Simulation summary

crystal; symmetry; method; theoretical band gap Eg [eV]; lab value
Ge₂ON₂; No. 36; HSE06; 4.5; -
K₃SbS₄; No. 217; HSE06; 3.4; -
ZrGeTe; P4/nmm; r2SCAN+D4; 0.0; band gap = 0 eV (tetragonal ZrSiS-type (PbFCl-type), metallic, no gap)
SrI2; Pnma; HSE06; 4.8; -
LiGe₂As₃; No. 9; HSE06; 0.7; -
Sr3Pb5TeBr14; P21/m; HSE06+D3; 2.6; -
NaPtSb; No. 216; r2SCAN; 0.0; -
Hg₃TiMoO₂F₈; No. 2; HSE06; 3.2; -